DFT results

compound  space group  functional  volume [Å³/atom]  observed
ordered W0.5Mo0.5S2  Cm  PBE+D3(BJ)  17.3  -
AlIn5N3P3  P31m  PBE  19.8  -
NbRu2Al  Fm-3m  LDA  14.1  volume 14.43 Å³/atom (diffraction)
ordered Ta0.5Nb0.5Mo0.5W0.5Se4  Pmm2  rev-vdW-DF2  21.3  -